First-principles data

Task: estimate the DFT-r2SCAN result for Cu2MnSiSSe3 (space group No. 8) (on the lattice of Cu2CdSiSSe3).
Answer: net moment 0.6 μB/atom

Q: What does r²SCAN+SOC give for Mn3Ge (space group No. 194)?
A: The net moment is 1.4 μB/atom.
Experimentally, Mn3Ge (D0_22, I4/mmm) has a saturation moment per atom of 0.23 μB (298 K, composition Mn3.4Ge).

Task: estimate the DFT-PBEsol result for Ta5VPd2 (space group No. 115).
Answer: net moment 0.0 μB/atom

Task: estimate the DFT-HSE06 result for Mo2VSe6 (space group C2/m).
Answer: net moment 0.1 μB/atom

Task: estimate the optB86b-vdW result for Mn2IrCo2PdGa2 (space group P-4m2) (at 8 GPa).
Answer: net moment 1.1 μB/atom

Q: What does DFT-PBEsol give for CoNiFe6 (space group No. 65) (+4.5% shear strain between [010] and [100])?
A: The net moment is 2.1 μB/atom.

Task: estimate the DFT-r2SCAN result for HfV2SSe5 (space group No. 156).
Answer: net moment 0.2 μB/atom

Task: estimate the DFT-r2SCAN result for RhCo2Ni (space group Pmm2) (+0.75% biaxial strain in the (001) plane).
Answer: net moment 1.3 μB/atom

Q: What does DFT-r2SCAN give for GdY3Sc4O12 (space group No. 6)?
A: The net moment is 0.3 μB/atom.

Q: What does SCAN+rVV10 give for MgFe3O4 (space group No. 221) (spins up-up-down)?
A: The net moment is 0.5 μB/atom.

Q: What does PBEsol+SOC give for UCu2Si2 (space group No. 129)?
A: The net moment is 0.4 μB/atom.
As measured, UCu2Si2 (I4/mmm) has a net moment of 0.35 μB/atom (at 2 K, by magnetisation measurements, on a single crystal).

Q: What does DFT (LDA) give for Sc5CoGa4 (space group No. 123) (-1% biaxial strain in the (001) plane)?
A: The net moment is 0.0 μB/atom.

Q: What does DFT-r2SCAN give for RhCo3Ni2Cu6 (space group No. 139)?
A: The net moment is 0.7 μB/atom.

Q: What does DFT-PBEsol give for Rb2FeSe2 (space group No. 72)?
A: The net moment is 0.8 μB/atom.

Q: What does HLE17 give for VFeIrNi (space group Pmmm) (-1% biaxial strain in the (001) plane) (remark: doubtful)?
A: The net moment is 0.3 μB/atom.

Task: estimate the vdW-DF2 result for Fe6CoPt2Ni3 (space group No. 99).
Answer: net moment 1.6 μB/atom